DFT results

| Formula | Space group | System | Method | Remark | Result | experiment |
|---|---|---|---|---|---|---|
| Rb2CoTe3O12 | R-3m | - | r²SCAN+U | - | G 86 GPa; Young modulus 210 GPa | - |
| Al2La8Ba2Sb2O3 | P4/mmm, #123 | - | r²SCAN+rVV10 | - | E_f -1.62 eV atom⁻¹ | - |
| La2SbS(10-17) surface | R-3m, #166 | - | r²SCAN+rVV10 | - | surface formation energy 0.90 J/m² | - |
| Na2Ba3Ca5B6N12 | P2/m | - | HSE06 hybrid DFT | - | calculated band-gap energy 3.39 eV | - |
| LuNaSiO4 | Pnma, #62 | - | HSE06 hybrid DFT | - | calculated band-gap energy 6.08 eV | - |
| OsSi2 | Cmce | interstitial He | r2SCAN meta-GGA | - | He binding energy (one added atom) -1.98 eV; relaxation volume Ω_rel of an interstitial helium atom 3.5 Å3; change in total cell magnetisation on addition of one helium atom 0.00 Bohr magnetons | - |
| LiRbO | P21/m, #11 | - | HSE06 hybrid DFT | - | calculated band-gap energy 3.15 eV | - |
| AuThH(131) surface | Cmcm, #63 | - | r2SCAN meta-GGA | - | surface formation energy 1.22 J/m² | - |
| Ge2O3 | R-3 | - | r2SCAN meta-GGA | - | G 27 GPa; Young modulus 66 GPa | - |
| HgSO4 (mercury(II) sulfate) | Pmn21, #31 | (011) face | r2SCAN meta-GGA | - | surface formation energy 0.26 J/m² | - |
| GeSi2N4 | I-42d | interstitial H | r2SCAN meta-GGA | in a cell of 28 atoms | H binding energy (one added atom) -2.55 eV; relaxation volume Ω_rel of an interstitial hydrogen atom 8.0 Å3 | - |
| LiGeIrO4 | P4122, #91 | - | HSE06 hybrid DFT | - | calculated direct band gap 3.98 eV; density ρ 7.52 g/cm3; E_compound − E_competing phases -12 meV/atom | - |
| GaP4N7 | C2/c, #15 | - | HSE06 hybrid DFT | - | calculated band-gap energy 4.26 eV | - |
| ZnOs3Sm2 | P63/mmc, #194 | - | r2SCAN meta-GGA | - | atomic volume 18.4 A^3/atom | - |
| NbV3O10 | Pmn21 | (010) surface | r2SCAN meta-GGA | - | surface formation energy 0.42 J/m² | - |
| Hf4Ge2N3 | P-3m1 | (0001) surface, slab: large | learned potential, on a structure that it relaxed and DFT didn't | - | MLIP adsorption energy of H (MLIP-relaxed structure, no DFT relaxation) -0.12 eV; E_ads of OH (MLIP energy and geometry, no DFT relaxation) -0.01 eV; MLIP adsorption energy of H relative to that of OH (MLIP-relaxed structure, no DFT relaxation) -0.12 eV | - |
| Bi2O3 (bismuth sesquioxide) | R-3, #148 | - | r2SCAN meta-GGA | - | compression modulus 32 GPa | Bi2O3 (alpha, monoclinic, P21/c): bulk modulus 85.4 GPa (powder, 300 K, high-pressure synchrotron XRD) |
| Ti3B27O9N25 | P1, #1 | - | HSE06 hybrid DFT | - | calculated band-gap energy 1.87 eV | - |
| Ir9Rh14Tb8Ba4(001) surface | P2/m, #10 | - | r2SCAN meta-GGA | - | surface formation energy 0.45 J/m² | - |
| Zr2KO2N | P-3m1, #164 | - | r2SCAN meta-GGA | - | compression modulus 145 GPa | - |
| beta-silver orthomolybdate(100) surface | - | slab: large | r2SCAN meta-GGA | - | E_ads of CO (r2SCAN) -0.72 eV | - |
| MnPt (platinum manganese) | Pnma, #62 | - | r2SCAN meta-GGA | - | atomic volume 14.8 A^3/atom | MnPt (P4/mmm): volume 14.66 Å³/atom (diffraction) |
| ReFeO5 | C2/c, #15 | - | r²SCAN+U+rVV10 | - | E_f -1.61 eV atom⁻¹ | - |
| BaC2 (barium dicarbide) | P42/mnm, #136 | - | r2SCAN meta-GGA | - | atomic volume 24.8 A^3/atom | - |